1. monoclinic Rh2SbAsSe2 [P2_1]: GGA-PBEsol (remark: doubtful) average ε_∞ 22.43, directionally averaged long-wavelength refractive index 4.736
2. monoclinic Mg2Cd2STe3 [Cm]: GGA-PBEsol (remark: doubtful) average ε_∞ 6.633, directionally averaged long-wavelength refractive index 2.575
3. LuScSe2O6F2 [Pm]: r²SCAN average ε_∞ 3.082, directionally averaged long-wavelength refractive index 1.756
4. orthorhombic Na3HF2 [Immm], +0.8% uniaxial strain along [001]: HLE16 average ε_∞ 1.832, directionally averaged long-wavelength refractive index 1.353
5. rhombohedral ScAlO3 [R3c]: AM05 average ε_∞ 4.228, directionally averaged long-wavelength refractive index 2.056, optical anisotropy Δn (n_e − n_o) -0.063
6. monoclinic LaSO3Cl [P2_1/m]: r²SCAN average ε_∞ 2.773, directionally averaged long-wavelength refractive index 1.665
7. rhombohedral ordered In0.5Al0.5P [R3m], +3% biaxial strain in the (11-20) plane, other dimensions held: r²SCAN+D4 average ε_∞ 8.637, directionally averaged long-wavelength refractive index 2.939 [experiment: In0.5Al0.5P (alloy, F-43m): refractive index = 2.9251 (film, at 1735.21 nm, spectroscopic ellipsometry at 1.735 µm)]
8. cubic Ba6SnS8 [Fm-3m]: GGA-PBEsol (remark: doubtful) average ε_∞ 4.934, directionally averaged long-wavelength refractive index 2.221